Computed values

MnCrSe₄ (#12)
functional: r2SCAN+rVV10
net magnetization: 0.50 T
degree of spin polarisation at the Fermi energy: 45 %

Sr2CrReO6 (Fm-3m)
functional: DFT-r2SCAN
net magnetization: 0.098 T
degree of spin polarisation at the Fermi energy: -100 %
observed: Sr2CrReO6 (Fm-3m): saturation moment per atom = 0.129 μB (film, magnetometry)

BaMn₃O₆ (#12)
functional: r2SCAN+U
net magnetization: 1.09 T
degree of spin polarisation at the Fermi energy: 100 %

TiV3O8 (Cm)
functional: DFT-r2SCAN
net magnetization: 0.26 T
degree of spin polarisation at the Fermi energy: 100 %

Ag₂Mn₃V₃O₁₂ (#15)
functional: DFT-r2SCAN
net magnetization: 0.67 T

LiPu₃Br₈ (#166)
functional: r2SCAN+rVV10
net magnetization: 0.51 T
degree of spin polarisation at the Fermi energy: 100 %

MnIBr₄ (#15)
functional: r2SCAN+U+rVV10
net magnetization: 0.24 T
degree of spin polarisation at the Fermi energy: 99 %

Sr₃FeRhO₇ (#107)
functional: DFT-r2SCAN
net magnetization: 0.38 T
degree of spin polarisation at the Fermi energy: -53 %